First-principles data

compound & space group & system & expt. & functional & remark & result \\
\hline
B2 PdAl & - & at a pressure of 5 GPa & - & revPBE & - & density of states within about 0.2 eV of the Fermi energy 0.317 states/eV per atom; mean carrier speed at the Fermi energy 9.920 10⁵ m/s \\
calcite-type strontium carbonate & - & -3% uniaxial deformation along [1$\bar{1}$00] & unstrained SrCO3 (Pnma): volume = 12.95 Å³/atom (diffraction) & PBEsol & - & atomic volume 14.2 Å^3/atom \\
iridium vanadium oxide (IrV$_{3}$O$_{6}$) & R3m, rhombohedral & -3% equibiaxial strain in (0001) & - & PET-OMAD-S (machine-learned potential) & - & atomic volume 20.2 Å^3/atom \\
Ru$_{2}$NiAl intermetallic & Fm$\bar{3}$m, cubic & at a pressure of 6 GPa & - & PBEsol & - & softest optical mode frequency at q = 0 (negative if unstable) 159.3 1/cm \\
ZrSSe & P3m1, trigonal & - & ZrSSe (P-3m1): band gap = 1.46 eV (single crystal, n-type, approximate) & HSE06@PBE & - & theoretical energy band gap 1.28 eV \\
ZrO$_{2}$ (zirconium(IV) oxide) & Pca2$_{1}$, orthorhombic & -3.6% equibiaxial strain in (100) & - & PBE & doubtful & m$_{h}$* (harmonic average over directions) 1.645 m_0 \\
cadmium gallium lead oxide (CdGa$_{2}$PbO$_{6}$) & P$\bar{3}$m1, trigonal & - & - & PBE+D3(BJ) & - & E$_{f}$ -1.33 eV per atom \\
In$_{3}$GaTe$_{2}$Se$_{2}$ & F222, orthorhombic & (010)-plane biaxial strain: +1.5%, cell clamped out of plane & - & MACE-MPA-0 (machine-learned potential) & - & strain energy 2.641 meV/atom; mean in-plane normal stress in the tension-positive convention 0.888 GPa \\
tungsten platinum silicide (W$_{3}$PtSi$_{5}$) & Imm2, orthorhombic & - & - & SevenNet-0 (machine-learned potential) & - & K$_{0}$ 198 GPa \\
Ga3Al2N5 & R3m & +1.5% biaxial strain in the (0001) plane & - & PET-OMat-S (machine-learned potential) & - & strain energy 6.645 meV/atom; mean in-plane normal stress in the tension-positive convention 6.123 GPa \\
Zr$_{4}$PtZn intermetallic & C2/m, monoclinic & +2% equibiaxial strain in (001) & - & PW91 & - & atomic volume 20.7 Å^3/atom \\
InGaAl2N4 & Pm & - & - & r2SCAN & - & unit-cell parameter a 5.259 Å; b-axis lattice constant 3.220 Å; unit cell dimension c 5.615 Å; volumetric mass density 5.144 g/cm3; ⟨d$_{NN}$⟩ 1.924 Å; conventional-cell β 90.13 ° \\
SnO$_{2}$ (tin(IV) oxide) & P6$_{2}$22, hexagonal & - & SnO2 (tetragonal, P42/mnm): formation enthalpy = -577.63 kJ/mol (298 K) & TPSS & doubtful: it includes the strain energy of another functional's geometry & E$_{f}$ -1.26 eV per atom \\
lanthanum lead niobium oxide (LaPb$_{2}$NbO$_{6}$) & Pmm2, orthorhombic & - & - & PBEsol & - & E$_{f}$ -2.26 eV per atom \\
tungsten molybdenum nitride (WMoN$_{2}$) & P$\bar{6}$m2, hexagonal & +2% equibiaxial strain in (0001) & - & PET-MAD-S 1.6 (machine-learned potential) & without LO-TO splitting & ω$_{max}$(Γ) 516 1/cm \\
aluminum indium oxide (AlIn$_{3}$O$_{6}$) & Cm, monoclinic & - & - & PBEsol & - & atomic volume 12.2 Å^3/atom \\
tungsten molybdenum oxide (WMo$_{3}$O$_{12}$) & Pm, monoclinic & - & - & rVV10 & - & m$_{h}$* (harmonic average over directions) 1.770 m_0 \\
FeI3O9 & P63 & - & - & PBEsol+U & not the ground state & magnetic moment per atom 0.38 Bohr magnetons per atom \\
GeSiC & P3m1, trigonal & - & - & r2SCAN & - & E$_{f}$ 1.18 eV per atom \\
indium aluminum oxide (InAlO$_{3}$) & R3m, rhombohedral & - & - & SevenNet-0+D3(BJ) (machine-learned potential) & - & E$_{f}$ -2.38 eV per atom \\
TaN & P63/mmc & - & volume = 9.89 Å³/atom (diffraction) & PET-OMat-S (machine-learned potential) & - & atomic volume 10.7 Å^3/atom \\
silver telluride (AgTe$_{3}$) & Im$\bar{3}$m, cubic & -0.75% uniaxial deformation along [111] & - & PBE & - & strain energy 0.181 meV/atom; uniaxial stress (tension positive) -0.268 GPa \\
α-tin(II) oxide & P4/nmm, tetragonal & +1.6% uniaxial deformation along [001] & unstrained SnO (P4/nmm): volume = 17.46 Å³/atom (diffraction) & LDA & - & atomic volume 16.5 Å^3/atom \\
hafnium niobium nitride (HfNbN$_{2}$) & P4/mmm, tetragonal & - & - & PBE & - & unit-cell parameter a 3.165 Å; unit cell dimension c 4.485 Å; volumetric mass density 11.07 g/cm3; ⟨d$_{NN}$⟩ 2.238 Å \\
Au2ClBr & R-3m & - & - & LDA & - & density of states within about 0.2 eV of the Fermi energy 0.365 states/eV per atom; mean carrier speed at the Fermi energy 4.297 10⁵ m/s; second-order elastic constant C$_{11}$ 89.74 GPa; second-order elastic constant C$_{12}$ 90.53 GPa; second-order elastic constant C$_{13}$ 73.69 GPa; second-order elastic constant C$_{33}$ 67.76 GPa \\
lithium lanthanum manganese oxide (LiLa$_{4}$MnO$_{8}$) & Cmmm, orthorhombic & - & - & r2SCAN & - & magnetic moment per atom 0.00 Bohr magnetons per atom \\
aluminum gallium arsenide (AlGaAs$_{2}$) & P$\bar{4}$m2, tetragonal & +1.6% equibiaxial strain in (001) & - & PBEsol & - & theoretical E$_{g}$ (direct) 0.843 eV \\
In$_{2}$SiGeO$_{7}$ & Cm, monoclinic & -1.6% uniaxial deformation along [001] & - & PBEsol & - & conduction-band effective mass 0.30 m_0 \\
tin magnesium oxide (SnMgO$_{2}$) & Pm, monoclinic & - & - & PBE & - & volumetric mass density 4.238 g/cm3; ⟨d$_{NN}$⟩ 2.052 Å; unit-cell parameter a 5.121 Å; b-axis lattice constant 3.608 Å; unit cell dimension c 11.14 Å; conventional-cell β 91.97 ° \\
Zr$_{2}$CO & P6$_{3}$/mmc, hexagonal & - & - & SevenNet-0 (machine-learned potential) & - & atomic volume 12.8 Å^3/atom \\
BaSrZrHfO6 & Pmmm & - & - & PBE0@PBE & - & theoretical energy band gap 5.97 eV \\
IrCuAl$_{4}$ intermetallic & I422, tetragonal & - & - & PBEsol & - & density of states within about 0.2 eV of the Fermi energy 0.383 states/eV per atom \\